Calculated properties

orthorhombic HfMo2NbN4 in Pmm2 by HSE06 hybrid DFT => calculated energy gap 0.0 eV
monoclinic CdZn2Te3 in Cm by optB88-vdW+U => calculated energy gap 1.1 eV
monoclinic MgAu2SnSSe3 in Cm by ωB97X => calculated energy gap 4.9 eV
rhombohedral MgZn4O5 in R3m by r2SCAN meta-GGA => calculated energy gap 1.5 eV [experiment: Zn0.8Mg0.2O (alloy, wurtzite, P63mc): optical gap = 3.75 eV (film, 300 K, nominal composition, Mg fraction 0.1725 by EDX, Tauc plot of absorption)]
trigonal YLiSe2 in P-3m1 by DFT-LDA => calculated energy gap 1.3 eV
ScSeCl in Pmmn by r²SCAN+rVV10 => calculated energy gap 1.7 eV
monoclinic Zn3HgSSeTe2 in Cm by HSE06 hybrid DFT => calculated energy gap 1.3 eV
rhombohedral Sn3Si2 in R-3m by HSEsol+SOC => calculated energy gap 0.0 eV
Hg8Se3Te5 in P3m1 by r²SCAN+rVV10 => calculated energy gap 0.0 eV
rhombohedral RbNa2P in R-3m by DFT-LDA => calculated energy gap 0.2 eV
tetragonal Mg4SnSiO8 in I-4 by ωB97X => calculated energy gap 9.7 eV
D022 VPd3, +2% biaxial (001) strain at constant perpendicular cell length by r2SCAN meta-GGA => calculated energy gap 0.0 eV
Ag2BaSrSb2 in P-4m2 by SCAN => calculated energy gap 0.6 eV
monoclinic Sc4InGaN6 in P2/m by HSE06 hybrid DFT => calculated energy gap 2.0 eV
InGa2P2As in I-4m2, at 1 GPa by HSE06 hybrid DFT => calculated energy gap 1.7 eV
rhombohedral BaSrLaRuO6 in R3 by PBE0 (remark: not the ground state) => calculated energy gap 3.1 eV
monoclinic K2MgZnSTe2 in Cm, fixed K2ZnCdSTe2 cell by DD-r²SCANH => calculated energy gap 3.7 eV
rhombohedral bismuth telluride, at 1.5 GPa by rVV10 => calculated energy gap 0.2 eV [experiment: Bi2Te3 (tellurobismuthite, R-3m) at ambient pressure: band gap = 0.15 eV]
tetragonal LaNi2P2 in I4/mmm, -1% (001) biaxial strain by AM05 => calculated energy gap 0.0 eV [experiment: unstrained LaNi2P2 (I4/mmm): band gap = 0 eV (a metal, no gap)]
monoclinic W2SiGe in P2/m, fixed Ti2SiGe cell by optB88-vdW => calculated energy gap 0.0 eV
monoclinic Y3Ag4InTe8 in C2/m by DFT (PBEsol) => calculated energy gap 0.0 eV
cubic Y3ZrO in Pm-3m by HSE06 hybrid DFT => calculated energy gap 0.0 eV
monoclinic Sc3AlN4 in C2/m by HSE06 hybrid DFT => calculated energy gap 1.4 eV
tetragonal Fe2Co in I4/mmm, at 8 GPa by OFR2 => calculated energy gap 0.0 eV